Ag2PdSnF8 in P-1, triclinic
functional: DFT (r2SCAN)
remark: without LO-TO splitting
highest phonon wavenumber at q = 0 (without LO–TO splitting): 578 cm⁻¹

CuGeSiP3 in Cm, monoclinic
functional: DFT (r2SCAN)
remark: without LO-TO splitting
highest phonon wavenumber at q = 0 (without LO–TO splitting): 503 cm⁻¹

Mg3TeSe2 in Cc, monoclinic
functional: r²SCAN+rVV10
remark: without LO-TO splitting
highest phonon wavenumber at q = 0 (without LO–TO splitting): 299 cm⁻¹

Na2Mn3Cl8 in R-3m, rhombohedral
functional: r²SCAN+U
remark: without LO-TO splitting
highest phonon wavenumber at q = 0 (without LO–TO splitting): 249 cm⁻¹

silica in Cm, monoclinic
functional: DFT (r2SCAN)
remark: without LO-TO splitting
highest phonon wavenumber at q = 0 (without LO–TO splitting): 1259 cm⁻¹
lab value: SiO2 (P42/mnm): highest zone-centre phonon 966.2 cm⁻¹ (Raman)

CsYbS2 in P63/mmc
functional: r²SCAN+rVV10
remark: without LO-TO splitting
highest phonon wavenumber at q = 0 (without LO–TO splitting): 270 cm⁻¹

YInV2O8 in I-4m2, tetragonal
functional: DFT (r2SCAN)
remark: without LO-TO splitting
highest phonon wavenumber at q = 0 (without LO–TO splitting): 936 cm⁻¹

BaCuFeF7 in Cc, monoclinic
functional: r²SCAN+U
remark: without LO-TO splitting
highest phonon wavenumber at q = 0 (without LO–TO splitting): 560 cm⁻¹

gold(I) sulfide in Pn-3m, cubic
functional: DFT (r2SCAN)
remark: without LO-TO splitting
highest phonon wavenumber at q = 0 (without LO–TO splitting): 399 cm⁻¹

NdNiAl in P-62m, hexagonal
functional: DFT (r2SCAN)
remark: without LO-TO splitting
highest phonon wavenumber at q = 0 (without LO–TO splitting): 320 cm⁻¹

cubic titanium pyrophosphate in Pa-3, cubic
functional: DFT (r2SCAN)
remark: without LO-TO splitting
highest phonon wavenumber at q = 0 (without LO–TO splitting): 1295 cm⁻¹

ReO3-type tungsten trioxide
functional: DFT (r2SCAN)
remark: has imaginary modes; without LO-TO splitting
highest phonon wavenumber at q = 0 (without LO–TO splitting): 575 cm⁻¹